chromium iron nickel carbide (Cr3Fe3Ni2C2) (No. 115) / DFT (PBEsol) (remark: doubtful) / lattice constant a 3.726 Å / lattice constant c 7.472 Å / density 7.441 g/cm³ / mean distance to the nearest neighbour 2.011 Å / shortest distance from Ni to its first shell of neighbours 2.590 Å / longest distance from Ni to its first shell of neighbours 2.687 Å
tin(II) sulfide (No. 44), +2.4% (010) biaxial strain / rev-vdW-DF2 / lattice constant a 4.210 Å / lattice constant c 4.218 Å / density 4.770 g/cm³; vs measured: unstrained SnS (herzenbergite, GeS type, Pnma): density 5.197 g/cm³ (298 K, X-ray diffraction)
cadmium manganese telluride (CdMnTe2) (No. 8), uniaxially strained by +1.5% along [010] / DFT (PBEsol) / lattice constant a 7.619 Å / lattice constant b 4.568 Å / lattice constant c 7.660 Å / density 5.560 g/cm³ / mean distance to the nearest neighbour 2.699 Å / shortest distance from Cd to its first shell of neighbours 2.782 Å
mercury aluminum oxide (HgAlO2) (No. 166), under 2 GPa pressure / DFT (PBEsol) / lattice constant a 2.870 Å / lattice constant c 19.17 Å / density 9.454 g/cm³ / mean distance to the nearest neighbour 2.133 Å / shortest distance from Al to its first shell of neighbours 1.918 Å / longest distance from Al to its first shell of neighbours 1.918 Å
Ti2Si3C5 (R3m), +3% biaxial strain in the (0001) plane / DFT (PBE) / lattice constant a 3.270 Å / lattice constant c 39.08 Å / density 3.305 g/cm³ / mean distance to the nearest neighbour 1.948 Å / shortest distance from C to its first shell of neighbours 1.898 Å / longest distance from C to its first shell of neighbours 2.083 Å
Rb3Mn8O17 (Cm) / PBE+U / lattice constant a 15.76 Å / lattice constant b 3.968 Å / lattice constant c 11.72 Å / β of the conventional cell 96.50 °
scandium cobalt telluride (Sc6CoTe2) (No. 189), uniaxially strained by -0.5% along [0001] / DFT (PBEsol) / lattice constant a 7.662 Å / lattice constant c 3.678 Å / density 5.185 g/cm³ / mean distance to the nearest neighbour 2.806 Å / shortest distance from Co to its first shell of neighbours 2.577 Å / longest distance from Co to its first shell of neighbours 2.577 Å; vs measured: unstrained Sc6CoTe2 (P-62m): a = 7.718 Å (polycrystal, 295 K, powder X-ray diffraction)
yttrium scandium nitride (Y2Sc3N5) (No. 166) / DFT (PBE) / lattice constant a 3.309 Å / lattice constant c 40.49 Å / density 4.965 g/cm³ / mean distance to the nearest neighbour 2.330 Å / shortest distance from N to its first shell of neighbours 2.301 Å / longest distance from N to its first shell of neighbours 2.397 Å